formula & symmetry & system & method & mean atomic volume [Å^3/atom] & measured \\
\hline
Ti & Fm-3m & +1.6% biaxial strain in the (111) plane & PBE & 17.8 & unstrained Ti (P63/mmc): volume 17.66 Å³/atom (diffraction) \\
NbSiC & P4/nmm, #129 & - & r2SCAN & 11.9 & - \\
TaNbN & P4/nmm & - & PBE & 13.3 & - \\
TiAl3 & Fmmm & - & PET-OMAD-S (machine-learned potential) & 15.6 & - \\
2H-CuInO2 & P63/mmc & - & PET-MAD-S 1.6 (machine-learned potential) & 13.6 & CuInO2 (R-3m): volume 13.60 Å³/atom (diffraction) \\
GaAs (gallium arsenide) & - & [110] axis strained uniaxially by -1.5% & PBE & 23.5 & unstrained GaAs (F-43m): volume 22.59 Å³/atom (diffraction) \\
GaBAsSb & R3m, #160 & ε$_{biax}$ = +2.4% in the (0001) plane & LDA & 20.6 & - \\
TiSi$_3$C$_4$ & P$\bar{4}$m2, #115 & ε$_{biax}$ = -2% in the (001) plane & r2SCAN & 10.8 & - \\
beta-tin Si & I41/amd & - & PET-OMAD-S (machine-learned potential) & 15.0 & Si (Fd-3m): volume 20.02 Å³/atom (298 K, diffraction) \\
half-Heusler LuPtSb & F$\bar{4}$3m, #216 & - & PBEsol & 22.4 & - \\
ordered Na$_{0.5}$Li$_{0.5}$Cl & P4/mmm, #123 & - & r2SCAN & 19.5 & - \\
WMoN & I4$_1$md, #109 & - & MACE-MPA-0 (machine-learned potential) & 12.2 & - \\